DFT results

Q: What does r2SCAN give for KIr4O8 (I4/m)?
A: The volumetric mass density is 9.80 g cm⁻³, the formation energy with respect to competing phases is 15 meV atom⁻¹, the cohesion energy is 5.01 eV atom⁻¹ and the total DOS at the Fermi energy is 0.31 per eV per atom.

Q: What does a thermal average over PBEsol's bands (fitted to HSE06's, with spin-orbit coupling) give for HgCaO<sub>2</sub> (#166)?
A: The electron conductivity effective mass (HSE06) is 0.671 m_0.

Q: What does r2SCAN give for InPtCa (#62)?
A: The magnetic moment is 0.00 μB per atom.

Task: estimate the the bands' velocities (r2SCAN, with PBEsol's spin-orbit correction) result for SnAgRb (#139).
Answer: intraband plasma energy at the r2SCAN level 3.20 eV

Q: What does anisotropic Eliashberg theory in r2SCAN give for Li3TiIn4 (P4/mmm)?
A: The anisotropic Eliashberg T<sub>c</sub> (r2SCAN, with any spin-orbit correction) is 1.1 K.

Q: What does r2SCAN give for InZr<sub>4</sub>Ge<sub>7</sub> (#25)?
A: The volumetric mass density is 7.30 g cm⁻³, the formation energy with respect to competing phases is 19 meV atom⁻¹, the cohesion energy is 4.96 eV atom⁻¹ and the total DOS at the Fermi energy is 0.23 per eV per atom.

Task: estimate the strained cells' levels (r2SCAN, without spin-orbit coupling) result for TlBr<sub>2</sub> (#52).
Answer: hole deformation potential 2.3 eV

Task: estimate the HSE06 result for BaLaInO<sub>4</sub> (barium lanthanum indate) (#29).
Answer: average volume per atom 16.3 Å^3/atom

Task: estimate the r2SCAN result for FePt4 (I4/m).
Answer: ΔE<sub>f</sub> -0.19 eV atom⁻¹

Q: What does HSE06 give for Na2ZnGeO4 (Pc)?
A: The computed band gap is 4.56 eV.

Q: What does r2SCAN-L give for SiPN<sub>3</sub> (#4)?
A: The ⟨σ<sub>iso</sub>⟩ of ³¹P is 335 ppm and the spread of ³¹P magnetic shielding constants among crystallographic sites is 0 ppm.

Task: estimate the r2SCAN+U result for the V<sub>2</sub>Mn<sub>5</sub>Pb<sub>3</sub>O<sub>16</sub> (11-20) surface (#164).
Answer: surface energy 1.06 J/m^2

When Mn6MgGe6 (P6/mmm) is measured, the ordered moment is 2.02 μB (for Mn, 1.4 K, neutron powder diffraction) and the saturation moment per atom is 0.9385 μB (polycrystal, in a saturating field, 5 K, magnetisation at 9 T).
Task: estimate the r2SCAN result for Mn<sub>6</sub>MgGe<sub>6</sub> (#65) (remark: the magnetic order is undecided).
Answer: maximum local magnetic moment 3.21 Bohr magnetons, μ<sub>0M</sub> 0.00 T, abs(P(E<sub>F</sub>)) 0.00 % and energy of the lowest non-ferromagnetic order relative to the ferromagnetic state -1 meV per magnetic atom

Task: estimate the r2SCAN result for the (120) surface of Cu2MgSiSe4 (Pmn21).
Answer: surface energy 0.26 J/m^2

Q: What does r2SCAN give for RbLuO2 (R-3m)?
A: The computed band gap is 3.80 eV.

Task: estimate the r2SCAN result for Nb<sub>2</sub>TaC<sub>2</sub> (#166).
Answer: ΔE<sub>f</sub> -0.65 eV atom⁻¹

Q: What does PBEsol give for Ru<sub>3</sub>YB<sub>2</sub> (#191)?
A: The volumetric mass density is 8.91 g cm⁻³, the formation energy with respect to competing phases is -8 meV atom⁻¹ and the total DOS at the Fermi energy is 0.58 per eV per atom.

Q: What does r2SCAN+rVV10, an upper bound give for ZnMg<sub>3</sub>O<sub>4</sub> (#8)?
A: The potential well depth ΔE of the polar state is -81.8 meV atom⁻¹ and the polarisation switching energy barrier E<sub>b</sub> is 164.0 meV atom⁻¹.

Task: estimate the r2SCAN result for BiRhBa (#62).
Answer: magnetic moment 0.00 μB per atom

Q: What does r2SCANh give for Ca4Bi2O9 (P-3c1)?
A: The ε<sub>inf</sub> is 3.80, the min. optical phonon freq. (Γ point) is 65 cm-1 and the frequency of the highest optical mode at the Γ point (LO–TO splitting included) is 633 cm-1.

Experiment gives Ga2O3 (β, C2/m) a thermal conductivity of 21 W/(m K).
Task: estimate the r2SCAN+U result for corundum-type gallia.
Answer: lattice thermal conductivity along the a axis at 300 K from the Boltzmann transport equation with r2SCAN+U 14.33 W/m-K, κ<sub>lat</sub>,b (300 K, BTE, r²SCAN+U) 14.33 W/m-K, κ<sub>ph</sub> ∥ c (300 K, BTE, r2SCAN with Hubbard U) 16.99 W/m-K, largest eigenvalue of κ<sub>lat</sub> (r2SCAN+U, phonon BTE, T = 300 K) 16.99 W/m-K, phonon mean free path at 50% cumulative lattice thermal conductivity at 300 K (BTE, r2SCAN+U) 63.0 nm and average lattice thermal conductivity of the isotopically pure crystal at 300 K (BTE, r2SCAN+U) 15.34 W/m-K

Task: estimate the r2SCAN result for Mo<sub>2</sub>W<sub>5</sub>Ta<sub>5</sub> (#123).
Answer: computed band gap 0.00 eV

Q: What does r2SCAN give for the FeHfGe (20-21) surface (#189)?
A: The work function Φ is 4.12 eV.

Task: estimate the r2SCAN result for the (01-11) surface of α-quartz BeF2 (P3121).
Answer: surface energy 0.85 J/m^2

Task: estimate the r2SCAN+U result for the Cr<sub>3</sub>AlCa<sub>6</sub>Si<sub>6</sub>O<sub>24</sub> (1 0 0) surface (#15) (remark: may be polar).
Answer: surface energy 1.68 J/m^2

Task: estimate the r2SCANh result for In<sub>2</sub>SrP<sub>2</sub> (#194) (remark: without LO-TO splitting).
Answer: ω<sub>max</sub>(Γ) 290 cm-1

Task: estimate the Boltzmann equation in r2SCAN result for In<sub>2</sub>Ba<sub>6</sub>O (#14).
Answer: ratio of coherence conductivity κ<sub>c</sub> to total lattice thermal conductivity κ<sub>L</sub> at 300 K (BTE with the r2SCAN functional) 44.12 % and mean ratio of phonon line width to phonon frequency at 300 K (DFT-BTE, r2SCAN) 7.95 %

Q: What does HSE06 give for yavapaiite-type BaGeP<sub>2</sub>O<sub>8</sub>?
A: The magnetic moment is 0.00 μB per atom.

Q: What does r2SCAN, from the Fermi surface give for HfNi2 (I4/mmm)?
A: The direction-averaged plasma frequency is 4.68 eV.

Task: estimate the DD-RSH-CAM with spin-orbit coupling result for half-Heusler lithium zinc arsenide.
Answer: computed E<sub>g</sub>^dir − E<sub>g</sub> (DD-RSH-CAM) 0.22 eV

Q: What does PBEsol give for the Si<sub>2</sub>TeSe (0 0 1) surface (#6)?
A: The surface energy is 0.24 J/m^2.

Task: estimate the r2SCAN result for the SnHf<sub>3</sub>O<sub>8</sub> (1 0 1) surface (#2).
Answer: surface energy 1.42 J/m^2